Simulation summary

MACE-MPA-0 (machine-learned potential) gives PtRhCu2 (I-4m2) a Voigt–Reuss–Hill shear modulus of 61.66 GPa, a Young's modulus (Voigt–Reuss–Hill average) of 165.8 GPa, a C11 of 210.4 GPa, a C12 of 156.2 GPa, a C13 of 153.4 GPa and a C33 of 253.1 GPa.
DFT (PBEsol) gives Na2HF (P4/mmm) a Voigt–Reuss–Hill shear modulus of 25.49 GPa, a Young's modulus (Voigt–Reuss–Hill average) of 61.78 GPa, a highest Gamma-point phonon wavenumber of the calculated cell of 839.1 cm-1, a ΔH_mix relative to NaF (Fm-3m) and NaH (Fm-3m) of 8.508 meV/atom, a Hill-averaged Poisson ratio of 0.212 and a longitudinal sound velocity v_l (polycrystalline) of 5.737 km s⁻¹.
SevenNet-l3i5 (machine-learned potential) gives HfZr2TiN4 (No. 119) a Voigt–Reuss–Hill shear modulus of 128.3 GPa, a Young's modulus (Voigt–Reuss–Hill average) of 330.3 GPa, a C11 of 495.8 GPa, a C12 of 140.4 GPa, a C13 of 135.3 GPa and a C33 of 517.1 GPa.
DFT (PBEsol) gives B2NP (No. 156) (shear strain of +5.4% between the [11-20] and [1-100] directions) a Voigt–Reuss–Hill shear modulus of 175.1 GPa, a Young's modulus (Voigt–Reuss–Hill average) of 411.7 GPa, an E_strain of 14.49 meV/atom, a shearing stress (τ) of 9.611 GPa, a Hill-averaged Poisson ratio of 0.176 and a longitudinal sound velocity v_l (polycrystalline) of 11.82 km s⁻¹.
DFT (PBEsol) predicts that NaGe3 (No. 221) has a Voigt–Reuss–Hill shear modulus of 18.67 GPa, a Young's modulus (Voigt–Reuss–Hill average) of 50.38 GPa, a C11 of 77.52 GPa, a C12 of 45.01 GPa, a C44 of 20.47 GPa and a Hill-averaged Poisson ratio of 0.350.
DFT (PBEsol) gives AlBNAs (No. 160) (under biaxial strain of -2% in the (0001) plane) a Voigt–Reuss–Hill shear modulus of 96.86 GPa, a Young's modulus (Voigt–Reuss–Hill average) of 244.9 GPa, a C11 of 356.0 GPa, a C12 of 97.86 GPa, a C13 of 70.59 GPa and a C33 of 367.0 GPa.
PET-OMAD-S (machine-learned potential) predicts that HfAl3 (No. 69) has a Voigt–Reuss–Hill shear modulus of 80.83 GPa, a Young's modulus (Voigt–Reuss–Hill average) of 192.6 GPa, a C11 of 187.2 GPa, a C12 of 83.71 GPa, a C13 of 49.44 GPa and a C33 of 197.3 GPa.
PET-OMAD-S (machine-learned potential) predicts that antifluorite Rb2Se (Fm-3m) has a Voigt–Reuss–Hill shear modulus of 4.79 GPa, a Young's modulus (Voigt–Reuss–Hill average) of 12.94 GPa, a C11 of 23.20 GPa, a C12 of 10.01 GPa, a C44 of 3.86 GPa and a Hill-averaged Poisson ratio of 0.350.
PET-OMAD-S (machine-learned potential) predicts that TaP (No. 109) (at a pressure of 2 GPa) has a Voigt–Reuss–Hill shear modulus of 111.0 GPa, a Young's modulus (Voigt–Reuss–Hill average) of 283.2 GPa, a C11 of 348.9 GPa, a C12 of 177.2 GPa, a C13 of 145.2 GPa and a C33 of 280.8 GPa.
PET-OMAD-S (machine-learned potential) gives YAu2 (I4/mmm) a Voigt–Reuss–Hill shear modulus of 43.89 GPa, a Young's modulus (Voigt–Reuss–Hill average) of 115.9 GPa, a C11 of 134.0 GPa, a C12 of 92.24 GPa, a C13 of 78.00 GPa and a C33 of 213.8 GPa.
SevenNet-l3i5 (machine-learned potential) gives AgCuAl3 (No. 156) a Voigt–Reuss–Hill shear modulus of 16.44 GPa, a Young's modulus (Voigt–Reuss–Hill average) of 46.31 GPa, a C11 of 120.4 GPa, a C12 of 80.80 GPa, a C13 of 66.42 GPa and a C33 of 100.9 GPa.
DFT (PBEsol) gives K2Te (No. 225) (under biaxial strain of -2% in the (001) plane) a Voigt–Reuss–Hill shear modulus of 6.98 GPa, a Young's modulus (Voigt–Reuss–Hill average) of 18.30 GPa, an E_strain of 3.358 meV/atom, a ⟨σ_∥⟩ (tension positive) of -0.540 GPa and a Hill-averaged Poisson ratio of 0.310.
DFT (PBEsol) gives GeSi3 (No. 156) (-1.5% [0001] uniaxial strain) a Voigt–Reuss–Hill shear modulus of 59.04 GPa, a Young's modulus (Voigt–Reuss–Hill average) of 145.8 GPa, a C11 of 179.8 GPa, a C12 of 52.62 GPa and a C13 of 37.52 GPa.
DFT (PBEsol) gives GaBP2 (No. 156) (under biaxial strain of +2% in the (0001) plane) a Voigt–Reuss–Hill shear modulus of 76.48 GPa, a Young's modulus (Voigt–Reuss–Hill average) of 182.1 GPa, a C11 of 191.5 GPa, a C12 of 41.25 GPa and a C13 of 34.42 GPa.
PET-OMAD-S (machine-learned potential) gives CdZrO3 (No. 148) a Voigt–Reuss–Hill shear modulus of 44.45 GPa, a Young's modulus (Voigt–Reuss–Hill average) of 121.0 GPa, a C11 of 257.9 GPa, a C12 of 160.4 GPa, a C13 of 89.37 GPa and a C33 of 172.2 GPa.
PET-OMAD-S (machine-learned potential) predicts that KLiTe (No. 129) has a Voigt–Reuss–Hill shear modulus of 12.13 GPa, a Young's modulus (Voigt–Reuss–Hill average) of 30.15 GPa, a C11 of 38.81 GPa, a C12 of 7.94 GPa, a C13 of 13.34 GPa and a C33 of 29.28 GPa.
DFT (PBEsol) predicts that Mg8SnGe3 (No. 221) has a Voigt–Reuss–Hill shear modulus of 38.10 GPa, a Young's modulus (Voigt–Reuss–Hill average) of 91.36 GPa, a highest Gamma-point phonon wavenumber of the calculated cell of 326.6 cm-1, a ΔH_mix relative to Mg2Ge (Fm-3m) and Mg2Sn (Fm-3m) of 11.87 meV/atom, a Hill-averaged Poisson ratio of 0.199 and a longitudinal sound velocity v_l (polycrystalline) of 5.563 km s⁻¹.
PET-OMAD-S (machine-learned potential) predicts that Mg2Si (No. 225) has a Voigt–Reuss–Hill shear modulus of 40.96 GPa, a Young's modulus (Voigt–Reuss–Hill average) of 97.18 GPa, a C11 of 107.3 GPa, a C12 of 23.81 GPa, a C44 of 40.43 GPa and a Hill-averaged Poisson ratio of 0.186. Experiment gives it a shear modulus of 47.6 GPa (Voigt average from measured stiffnesses), a Young's modulus of 120 GPa (antifluorite), a C11 of 121 GPa, a C12 of 22 GPa (single crystal, 298 K, adiabatic), a C44 of 46.4 GPa (300 K) and a Poisson's ratio of 0.18.
DFT (PBEsol) gives Ti2Sn (P63/mmc) a Voigt–Reuss–Hill shear modulus of 64.65 GPa, a Young's modulus (Voigt–Reuss–Hill average) of 165.5 GPa, a C11 of 225.3 GPa, a C12 of 111.2 GPa, a C13 of 46.73 GPa and a C33 of 268.6 GPa.
PET-OMAD-S (machine-learned potential) predicts that Ca3Cd2Hg (P-3m1) has a Voigt–Reuss–Hill shear modulus of 20.39 GPa, a Young's modulus (Voigt–Reuss–Hill average) of 51.69 GPa, a highest Gamma-point phonon wavenumber of the calculated cell of 176.2 cm-1, a ΔH_mix relative to CaHg (Pm-3m) and CaCd (Pm-3m) of 1.265 meV/atom, a Hill-averaged Poisson ratio of 0.268 and a longitudinal sound velocity v_l (polycrystalline) of 3.348 km s⁻¹.
DFT (PBEsol) predicts that w-AlN (-1.5% [11-20] uniaxial strain) has a Voigt–Reuss–Hill shear modulus of 119.7 GPa, a Young's modulus (Voigt–Reuss–Hill average) of 301.4 GPa, an E_strain of 2.425 meV/atom, a uniaxial tensile stress (negative in compression) of -4.928 GPa and a Hill-averaged Poisson ratio of 0.259. Experiment gives unstrained AlN (P63mc) a shear modulus of 135 GPa (isotropic average of measured elastic constants) and a Poisson's ratio of 0.234 (polycrystal, ultrasonic). Experiment gives unstrained AlN (hexagonal, P63mc) a Young's modulus of 345 GPa.
DFT (PBEsol) predicts that Zn2STe (No. 156) (under biaxial strain of +3% in the (0001) plane) has a Voigt–Reuss–Hill shear modulus of 24.99 GPa, a Young's modulus (Voigt–Reuss–Hill average) of 64.23 GPa, a C11 of 80.50 GPa, a C12 of 33.43 GPa and a C13 of 29.21 GPa.
PET-OMAD-S (machine-learned potential) predicts that AlB2P2As (No. 119) has a Voigt–Reuss–Hill shear modulus of 72.51 GPa, a Young's modulus (Voigt–Reuss–Hill average) of 181.2 GPa, a C11 of 222.7 GPa, a C12 of 44.49 GPa, a C13 of 81.83 GPa and a C33 of 230.7 GPa.
PET-OMAD-S (machine-learned potential) predicts that Zr2CN (No. 123) has a Voigt–Reuss–Hill shear modulus of 152.3 GPa, a Young's modulus (Voigt–Reuss–Hill average) of 374.5 GPa, a C11 of 427.1 GPa, a C12 of 170.5 GPa, a C13 of 94.71 GPa and a C33 of 502.0 GPa.
DFT (PBEsol) predicts that SrAlGeH (No. 156) has a Voigt–Reuss–Hill shear modulus of 42.37 GPa, a Young's modulus (Voigt–Reuss–Hill average) of 100.1 GPa, a C11 of 144.4 GPa, a C12 of 38.15 GPa and a C13 of 22.79 GPa.
DFT (PBEsol) gives hexagonal ZnS a Voigt–Reuss–Hill shear modulus of 34.01 GPa, a Young's modulus (Voigt–Reuss–Hill average) of 89.24 GPa, a C11 of 126.7 GPa, a C12 of 60.15 GPa and a C13 of 46.74 GPa. Measurements on it find a shear modulus of 33.3 GPa (single crystal), a Young's modulus of 87.3 GPa (single crystal), a C11 of 131.2 GPa, a C12 of 59 GPa (single crystal, ultrasonic) and a C13 of 46 GPa (single crystal, ultrasonic).
PET-OMAD-S (machine-learned potential) predicts that Ca3NSb (Pm-3m) has a Voigt–Reuss–Hill shear modulus of 53.61 GPa, a Young's modulus (Voigt–Reuss–Hill average) of 124.0 GPa, a C11 of 131.6 GPa, a C12 of 24.61 GPa, a C44 of 53.68 GPa and a Hill-averaged Poisson ratio of 0.157.
EAM (force field) gives TaTiCo6 (P-6m2) a Voigt–Reuss–Hill shear modulus of 62.68 GPa, a Young's modulus (Voigt–Reuss–Hill average) of 169.0 GPa, a C11 of 276.9 GPa, a C12 of 159.1 GPa, a C13 of 125.5 GPa and a C33 of 296.6 GPa.
PET-OMat-S (machine-learned potential) gives Ti2YN (P63/mmc) a Voigt–Reuss–Hill shear modulus of 32.39 GPa, a Young's modulus (Voigt–Reuss–Hill average) of 86.16 GPa, a C11 of 147.8 GPa, a C12 of 76.76 GPa, a C13 of 36.91 GPa and a C33 of 165.3 GPa.
PET-OMAD-S (machine-learned potential) predicts that Al3P2Sb (No. 156) has a Voigt–Reuss–Hill shear modulus of 32.73 GPa, a Young's modulus (Voigt–Reuss–Hill average) of 84.76 GPa, a C11 of 113.8 GPa, a C12 of 49.88 GPa, a C13 of 38.75 GPa and a C33 of 138.8 GPa.
DFT (PBEsol) gives β-HgS (No. 216) a Voigt–Reuss–Hill shear modulus of 15.85 GPa, a Young's modulus (Voigt–Reuss–Hill average) of 43.72 GPa, a C11 of 71.35 GPa, a C12 of 54.69 GPa, a C44 of 24.34 GPa and a Hill-averaged Poisson ratio of 0.379. In experiments on it, the C11 is 81.3 GPa (β, 300 K), the C12 is 62.2 GPa (β, 300 K) and the C44 is 26.4 GPa (β, 300 K).
DFT (PBEsol) predicts that rock salt ZnO (No. 225) has a Voigt–Reuss–Hill shear modulus of 69.26 GPa, a Young's modulus (Voigt–Reuss–Hill average) of 185.0 GPa, a C11 of 257.5 GPa, a C12 of 151.9 GPa and a C44 of 83.08 GPa. Experiment gives ZnO (P63mc) a Young's modulus of 116 GPa (ceramic, 298 K, 1.8% porosity). Experiment gives ZnO (wurtzite, P63mc) a shear modulus of 46.3 GPa (single crystal, 298 K, Hill average from single-crystal constants, ultrasonic pulse).